First-principles data

| Formula | Space group | Method | Result | lab value |
|---|---|---|---|---|
| C6H2PO2F5 | P2_1 | HSE06 hybrid DFT | theoretical bandgap 5.04 eV | - |
| CrNiRh2 intermetallic | Pmmm | r2SCAN meta-GGA | number of electrons in occupied 3d states per Cr atom 4.9; band center ε_3d − EF of occupied Cr states -2.22 eV; number of electrons in occupied 3d states per Ni atom 8.8; band center ε_3d − EF of occupied Ni states -1.92 eV; number of electrons in occupied 4d states per Rh atom 8.3; band center ε_4d − EF of occupied Rh states -2.92 eV | - |
| lutetium oxide Lu2O3 | Ia-3 | r2SCAN meta-GGA | r²SCAN bandgap excluding SOC 4.10 eV | band gap 5.5 eV (optical edge) |
| lanthanum yttrium molybdenum oxide LaY3Mo4O14 | P-1 | r2SCAN+U | electron m* at 7° relative to [110] 0.88 m_0; electron m* at 25° relative to [1−1−1] 2.2 m_0; electron m* at 12° relative to [01−1] 4.8 m_0 | - |
| Mg2In2Se4S | P-3m1 | r2SCAN+rVV10 | stiffness coefficient c11 81.5 GPa; stiffness coefficient c12 35.4 GPa; stiffness coefficient c13 16.6 GPa; stiffness coefficient c33 56.1 GPa; stiffness coefficient c44 11.2 GPa; stiffness coefficient c14 4.4 GPa | - |
| Ca2Ru2Rh3B4 | Fmmm | r2SCAN meta-GGA | zz component of the Ca electric-field-gradient tensor in its principal axis system -3.48 ×10²¹ V/m²; calcium electric field gradient (EFG) asymmetry parameter 0.66; unsigned quadrupole coupling constant (QCC) of Ca 3.43 MHz; max. NQR freq. (Ca) 0.701 MHz; zz component of the Ru electric-field-gradient tensor in its principal axis system 13.2 ×10²¹ V/m²; ruthenium electric field gradient (EFG) asymmetry parameter 0.44 | - |
| lithium lead bromide Li2Pb3Br8 | C2/m | r2SCAN shifted to the HSE06 gap with spin–orbit coupling | long-wavelength index of refraction 2.10; high-frequency relative permittivity 4.41; RI at 589 nm 2.21; Δn(λ → ∞) 0.043; optical anisotropy Δn (589 nm) 0.052; Abbe number Vd 12 | - |
| MnCo2As | Fm-3m | r2SCAN meta-GGA | mean Bader basin volume V_Bader of Mn 10.0 Å^3; mean Bader basin volume V_Bader of Co 11.1 Å^3; mean Bader basin volume V_Bader of As 15.1 Å^3 | - |